According to r2SCAN, orthorhombic intermetallic Ba3Al2Sn2 (No. 71) has an a of 4.612 Å, a unit cell dimension b of 5.279 Å, a c of 20.71 Å, a D_calc of 4.634 g/cm³, an avg. NN distance r_NN of 3.090 Å and a minimum first-shell coordination distance d_min of Al of 2.549 Å. In experiments on Ba3Al2Sn2 (Immm), a = 4.594, b = 5.23, c = 20.634 Å (diffraction, on the paper's own axes).